DFT results

According to PBEsol, NiPtSi2 [Pmn2_1] (-0.75% uniaxial deformation along [010]) has a longest Ni–X distance (X = first-shell neighbor) of 2.798 angstrom and an avg. transverse strain ε_T of 0.245 %.
According to r²SCAN, SnPdSc [F-43m] (in the ThPdSn lattice) has a lowest zone-center optical phonon frequency (negative if imaginary) of 88.51 cm-1.
According to PET-MAD-S 1.6 (machine-learned potential), PdPtIr2Si4 [Pm] (biaxially strained by -2.4% in the (001) plane) has an E_strained − E_unstrained of 18.41 meV atom⁻¹ and an average of the two in-plane principal stresses (tension taken as positive) of -8.762 GPa.
According to PBE, Cr2TeO6 [P4_2/mnm] (biaxially strained by -0.75% in the (001) plane) (remark: not the ground state) has an ε_⊥ (normal to the (001) plane) of 0.454 %.
According to MACE-MPA-0 (machine-learned potential), Rh2BaGe2 [I4/mmm] has a formation enthalpy of -0.76 eV per atom.
According to PBEsol, MgNi2O3 [P-3m1] (-3% biaxial strain in the (0001) plane) has a lowest zone-center optical phonon frequency (negative if imaginary) of 166.9 cm-1.
At the r²SCAN level, Ni3PtCo3W [P-4m2] shows a net spin moment of 0.59 μB per atom.
At the revPBE level, Zr6BSnSi [P-6] shows a mean density of states in a window of roughly ±0.2 eV centred on E_F of 0.691 states/eV per atom.
At the PET-OMAD-S (machine-learned potential) level, Cu2Li2SeTe [P4mm] shows a c44 of 17.65 GPa, a Poisson's ratio ν_H in the Hill approximation of 0.320, a longitudinal wave velocity of the polycrystalline aggregate of 3.527 km/s, a speed of sound (shear waves, polycrystal) of 1.815 km/s and a Debye temperature from elastic wave velocities of 235.2 K.
According to r²SCAN, FeB-type PtY (-1.2% uniaxial deformation along [001]) has an atomic volume of 22.0 A^3/atom.
According to rev-vdW-DF2, WMoSeSTe2 [P3m1] (+1.5% biaxial strain in the (0001) plane) (remark: doubtful: the gap is so narrow that the bands may be crossed or inverted) has a computed E_g (direct) of 0.630 eV.
At the PBEsol level, HgCd3S4 [P3m1] (-1% uniaxial deformation along [11-20]) shows a m_e* of 0.07 mₑ.
According to SevenNet-l3i5 (machine-learned potential), AuSbSeTe [P3m1] (in the AgSbSeTe lattice) has a lowest zone-center optical phonon frequency (negative if imaginary) of 27.44 cm-1.
At the PET-MAD-S 1.6 (machine-learned potential) level, NbTa3C4 [Pmm2] (+0.5% uniaxial deformation along [001]) shows an atomic volume of 11.6 A^3/atom.
At the PET-OMat-S (machine-learned potential) level, Li2VSe2 [Fmm2] shows a modulus of rigidity (Hill average) of 16.28 GPa, a VRH-averaged elastic modulus E of 41.58 GPa, a highest Gamma-point phonon wavenumber of the calculated cell of 407.1 cm-1 and an energy per atom referenced to the P-4m2-ordered phase with 67% unlike pairs of 44.23 meV atom⁻¹.
At the LAK level, MgSrS2 [R-3m] (+2% uniaxial deformation along [11-20]) shows an E_strained − E_unstrained of 1.971 meV atom⁻¹ and a uniaxial tensile stress (negative in compression) of 1.465 GPa.
At the r2SCAN+rVV10 level, Sn2Ge2SSe3 [Pm] (under +0.75% shear between [001] and [100]) shows a computed E_g (direct) of 1.178 eV.
According to MACE-MPA-0 (machine-learned potential), rhombohedral perovskite potassium niobate (at 2 gigapascals) has a c44 of 30.00 GPa, a Poisson's ratio ν_H in the Hill approximation of 0.353, a longitudinal wave velocity of the polycrystalline aggregate of 5.955 km/s, a speed of sound (shear waves, polycrystal) of 2.841 km/s and a Debye temperature from elastic wave velocities of 400.0 K.
According to PET-OMAD-S (machine-learned potential), TaNbC2 [P-6m2] has a formation enthalpy of -0.59 eV per atom.
At the LDA level, Si5GeSb8 [Pm] (+1% uniaxial deformation along [100]) shows a computed band-gap energy of 0.00 eV.
At the r²SCAN level, pyrite-type copper disulfide (-2% uniaxial deformation along [111]) shows an atomic volume of 16.0 A^3/atom. Measurements on unstrained CuS2 (Pa-3) find a volume of 16.17 Å³/atom (diffraction).
At the PBE+rVV10L level, HfZrPb2O6 [Fm-3m] (remark: doubtful) shows an orientationally averaged effective hole mass (harmonic average) of 1.596 mₑ.
At the PBE level, PdPtNi2 [R-3m] (on the lattice of FePtNi2) shows an avg. NN distance r_NN of 2.580 angstrom and a ⟨d_NN⟩ (Pd site, 12-fold coordination) of 2.609 angstrom.
At the r²SCAN level, Sn2CGe [R3m] shows a density of states at the Fermi level of 0.142 states/eV per atom.
According to PBE+D3(BJ), Zn2SbI [P3m1] has a bulk modulus of 29 GPa.
At the WC level, CsCl-type CdAu (ε_biax = +1% in the (110) plane, all other strains zero) shows a computed band-gap energy of 0.00 eV.
According to PBE, NbTaHfC3 [I4mm] (remark: doubtful: it includes the strain energy of another functional's geometry) has a formation enthalpy of -0.74 eV per atom.
At the LDA level, ZrCdY2O6 [P2_1/c] (+3% axial strain along [100] at fixed cross-section) shows a computed E_g (direct) of 1.783 eV.
At the PBEsol level, AlGa3O6 [R3] shows a volumetric mass density of 5.849 g/cm³, an avg. NN distance r_NN of 1.908 angstrom, a cell length a of 4.948 angstrom, a unit-cell edge length c of 13.34 angstrom and a ⟨d_NN⟩ (Ga site, 6-fold coordination) of 2.005 angstrom.
According to PBEsol, LaCeAl2Sn2 [P-6m2] (remark: doubtful) has a mean density of states in a window of roughly ±0.4 eV centred on E_F of 1.253 states/eV per atom and a spin polarisation near the Fermi level of 56.87 %.
At the PBEsol level, Nb4AsP3 [Pmm2] (+1.5% uniaxial strain along [010]) (remark: doubtful) shows a mean density of states in a window of roughly ±0.2 eV centred on E_F of 0.139 states/eV per atom.
According to r²SCAN, Sn3Ge2SiN8 [Pm] (ε_biax = +2% in the (001) plane, all other strains zero) has a computed E_g (direct) of 1.179 eV.